DFT results

[DFT-PBE] tetragonal Ba2Zr2Pt3O8 in I4/mmm, no. 139 (remark: doubtful: it includes the strain energy of another functional's geometry): heat of formation = -1.42 eV/atom
[vdW-DF-cx] CuMnO2 in P-1, +2.4% biaxial strain in the (100) plane, other dimensions held: effective mass of electrons = 0.92 m₀
[MACE-MPA-0 (machine-learned potential)] β-lithium sulfate in P21/c, no. 14, -0.75% uniaxial strain along [010]: average volume per atom = 12.4 Å^3/atom; vs lab value: unstrained Li2SO4 (P21/c): volume 11.70 Å³/atom (diffraction)
[DFT (LDA)] monoclinic ordered W0.5Mo0.5Si2 in C2/m, no. 12: shortest Mo–neighbor distance in the first coordination shell = 2.589 Å, maximum first-shell bond length around molybdenum = 2.606 Å
[DFT (r2SCAN)] ThTiB4 in Cmmm: wavenumber of the lowest-lying optical phonon at the Brillouin zone centre (negative if imaginary) = 127.5 cm⁻¹
[DFT (r2SCAN)] rhombohedral Ta5V2C6Si in R3m, no. 160, +2% biaxial strain in the (0001) plane: lattice parameter a = 3.169 Å, unit-cell parameter c = 56.44 Å, density ρ = 11.23 g/cm3, average nearest-neighbor distance ⟨dNN⟩ = 2.213 Å, shortest Si–neighbor distance in the first coordination shell = 2.756 Å, maximum first-shell bond length around silicon = 3.169 Å
[rigid-ion Morse (force field)] orthorhombic ordered Sn0.5Si0.5O2 in Cmmm, no. 65, at 6 GPa: average volume per atom = 9.9 Å^3/atom
[WC] orthorhombic ordered Ba0.5Sr0.5RuO3 in Imm2, no. 44, +2% biaxial strain in the (001) plane: density of states N(E) averaged over approximately EF ± 0.2 eV = 0.501 states/eV per atom, DOS spin polarization near EF = -10.56 %, largest on-site spin moment = 1.086 Bohr magnetons
[DFT (r2SCAN)] trigonal ordered Mg0.5Cd0.5S0.5Te0.5 in P3m1, no. 156, +3% biaxial strain in the (0001) plane: wavenumber of the lowest-lying optical phonon at the Brillouin zone centre (negative if imaginary) = 43.63 cm⁻¹
[PBE+D3(BJ)] cubic silicon nitride: average volume per atom = 8.3 Å^3/atom; vs lab value: Si3N4 (P63/m): volume 10.39 Å³/atom (150 K, diffraction)
[DFT-PBEsol] cubic LuTbMn4 in F-43m, no. 216: heat of formation = 0.03 eV/atom
[DFT-PBE] Mg3ZnO4 in P-43m, -0.5% biaxial strain in the (001) plane: average volume per atom = 12.2 Å^3/atom
[DFT-PBEsol] monoclinic ordered InP0.75As0.25 in Cm, no. 8, -0.5% biaxial strain in the (010) plane: average volume per atom = 25.9 Å^3/atom
[PBE+D3(BJ)] InGa3S4 in P3m1: average volume per atom = 22.8 Å^3/atom
[DFT-PBEsol] orthorhombic InAl2N3 in Cmc21, no. 36, -0.75% uniaxial strain along [001]: average volume per atom = 11.9 Å^3/atom
[DFT-PBE] monoclinic Sr2PdZnSi6 in Cm, no. 8, at 15 GPa: lattice parameter a = 10.37 Å, b = 4.196 Å, unit-cell parameter c = 8.310 Å, density ρ = 5.162 g/cm3, average nearest-neighbor distance ⟨dNN⟩ = 2.515 Å, shortest Si–neighbor distance in the first coordination shell = 2.355 Å
[rVV10] trigonal Sc2Ge2Se2S3 in P3m1, no. 156, +0.5% biaxial strain in the (0001) plane: strain energy Es = 0.371 meV/atom, mean biaxial stress (tension positive) = 0.584 GPa
[PBE+D3(BJ)] 3R-niobium disulfide in R3m, no. 160: B0 = 57 GPa; vs lab value: bulk modulus 57 GPa (3-layer polytype, powder X-ray diffraction in a diamond anvil cell to 14 GPa)
[PBE+U] trigonal Cu6MnV2F18 in P-3m1, no. 164: largest on-site spin moment = 4.670 Bohr magnetons
[DFT-PBEsol] FeCo3PtNi3 in P-4m2, +1.6% uniaxial strain along [001], other dimensions held: density of states N(E) averaged over approximately EF ± 0.2 eV = 1.054 states/eV per atom, DOS spin polarization near EF = -64.78 %, largest on-site spin moment = 2.693 Bohr magnetons, strain energy Es = 2.793 meV/atom, σ (uniaxial, tension positive) = 4.974 GPa
[DFT (LDA)] trigonal ordered MoSe0.5Te1.5 in P3m1, no. 156, -1% uniaxial strain along [0001]: strain energy Es = 0.538 meV/atom, σ (uniaxial, tension positive) = -0.577 GPa
[PET-OMAD-S (machine-learned potential)] Al2B3N4As in Cm (remark: without LO-TO splitting): highest Γ-point phonon frequency = 1005 cm⁻¹
[SCAN] monoclinic ordered MgS0.75Te0.25 in Pm, no. 6, +2.25% uniaxial strain along [010]: effective mass of electrons = 0.26 m₀
[PBE+D3(BJ)] trigonal AuCuSn2 in P-31m, no. 162, +2.4% uniaxial strain along [1-100]: density of states N(E) averaged over approximately EF ± 0.4 eV = 0.354 states/eV per atom, strain energy Es = 2.213 meV/atom, σ (uniaxial, tension positive) = 1.234 GPa